{"formula": "Ti3Pt3GeSi2", "sg": "Imm2", "xc": "HSE06", "calculated bandgap [eV]": 1.68}
{"formula": "zinc-blende beryllium monosulfide", "sg": "#216", "case": "+2% biaxial strain in the (110) plane, other dimensions held", "xc": "mBEEF", "calculated bandgap [eV]": 3.91, "experiment": "unstrained BeS (F-43m): band gap = 5.5 eV"}
{"formula": "Zn₃Mg₂Se₄Te", "sg": "#44", "case": "at 4 GPa", "xc": "HSE06", "calculated bandgap [eV]": 2.47}
{"formula": "GaAlN2", "sg": "R-3m", "case": "at 3 GPa", "xc": "HSE06", "calculated bandgap [eV]": 3.52}
{"formula": "silver aluminium diselenide (AgAlSe₂)", "sg": "#166", "xc": "DSH", "calculated bandgap [eV]": 1.96, "experiment": "AgAlSe2 (I-42d): band gap = 2.7 eV (powder, diffuse reflectance)"}
{"formula": "MoFr₂OI₅", "sg": "#107", "xc": "r2SCANh", "remark": "not the ground state", "calculated bandgap [eV]": 1.66}
{"formula": "TiSiC₂", "sg": "#160", "xc": "HSE06", "calculated bandgap [eV]": 2.09}
{"formula": "Be₂F₃I", "sg": "#8", "xc": "HSE06+D3", "calculated bandgap [eV]": 6.08}